First-principles data

| crystal | space group | system | theory | remark | result | measured |
|---|---|---|---|---|---|---|
| Sn8SSe3Te4 | R-3m | - | DFT (LDA) | doubtful: it includes the strain energy of another functional's geometry | formation energy -0.35 eV/atom | - |
| monoclinic Ba$_2$AlGa$_3$Se$_8$ | #6 | - | PET-OMat-S (machine-learned potential) | - | mean atomic volume 30.4 A^3/atom | - |
| BaSr | Pm-3m | - | HSE03 | - | calculated energy band gap 0.00 eV | - |
| tetragonal CaHfP | #129 | - | DFT (LDA) | doubtful: it includes the strain energy of another functional's geometry | formation energy -0.94 eV/atom | - |
| hexagonal BaRh$_3$B$_2$ | #191 | biaxially strained by +2% in the (0001) plane | DFT-r2SCAN | - | mean atomic volume 14.5 A^3/atom | - |
| monoclinic W$_3$MoS$_4$O$_4$ | #6 | - | PET-OMAD-S+D3(BJ) (machine-learned potential) | - | mean atomic volume 13.7 A^3/atom | - |
| ZrTi3Pb2O4 | Amm2 | - | DFT-HSE06 | - | total magnetic moment per atom 0.29 μB/atom | - |
| hexagonal BaHOI | #186 | at a pressure of 1.5 GPa | DFT-PBEsol | - | wavenumber of the lowest-lying optical phonon at the Brillouin zone centre (negative if imaginary) 16.58 cm-1; mean electronic dielectric constant ε$_∞$ 3.654; n$_{avg}$ (long-wavelength limit, mean over directions) 1.911; birefringence (n$_e$ − n$_o$) 0.022 | - |
| orthorhombic NbMo$_2$In$_9$ | #69 | - | LDA (VWN) | - | total magnetic moment per atom 0.09 μB/atom | - |
| tetragonal InAl$_2$PAs$_2$ | #119 | - | GFN1-xTB (tight binding) | - | K$_0$ 65 GPa | - |
| tetragonal Ga$_2$AlNAs$_2$ | #119 | - | PET-OMat-S (machine-learned potential) | - | formation energy -0.20 eV/atom | - |
| AgHgPSe4 | Pc | - | DFT-r2SCAN | - | mean atomic volume 25.5 A^3/atom | - |
| monoclinic KBaGaO$_3$ | #12 | - | SevenNet-0 (machine-learned potential) | - | highest Gamma-point phonon wavenumber of the calculated cell 654.5 cm-1 | - |
| cubic perovskite BaFeO$_3$ | - | at a pressure of 3 GPa | r²SCAN+SOC | - | total magnetic moment per atom 0.80 μB/atom | BaFeO3 (cubic perovskite, Pm-3m) at ambient pressure: saturation moment per atom 0.7 μB (powder, in a saturating field, magnetisation) |
| TlPO4 | I-4 | - | DFT-PBEsol | - | elastic stiffness c11 27.76 GPa; elastic stiffness c12 14.73 GPa; elastic stiffness c13 15.67 GPa; elastic stiffness c33 13.82 GPa; elastic stiffness c44 8.55 GPa | - |
| orthorhombic SrRhNi | #74 | - | vdW-DF3-opt1 | - | mean atomic volume 17.4 A^3/atom | - |
| monoclinic MgSnO$_3$ | #11 | - | G0W0+BSE | - | exciton binding energy (lowest direct state) 0.548 eV; lowest bright exciton energy 3.510 eV; refractive index at 589 nm including excitonic effects 1.858 | - |
| monoclinic Rb$_2$NaRhI$_5$Br | #8 | - | DFT (LDA) | - | formation energy -1.28 eV/atom | - |
| BaMg2SbBi | P3m1 | - | MS-B86bl | - | mean atomic volume 34.0 A^3/atom | - |
| CaCu5-type SrPt$_5$ | - | biaxially strained by +1.2% in the (10$\bar{1}$0) plane | DFT-HSE06 | - | mean atomic volume 18.8 A^3/atom | unstrained SrPt5 (P6/mmm): volume 18.35 Å³/atom (diffraction) |
| monoclinic ZrTiN$_2$O | #12 | - | DFT-HSE06 | - | highest Gamma-point phonon wavenumber of the calculated cell 692.9 cm-1 | - |
| cubic HfCo$_3$B | #221 | - | DFT-HSE06 | - | mean atomic volume 11.0 A^3/atom | - |
| CaAg2Se2 | P-3m1 | - | vdW-DF2 | - | electron band mass 0.08 m0 | - |
| CaY2F8 | C2/m | - | DFT-PBEsol | - | K$_0$ 58 GPa | - |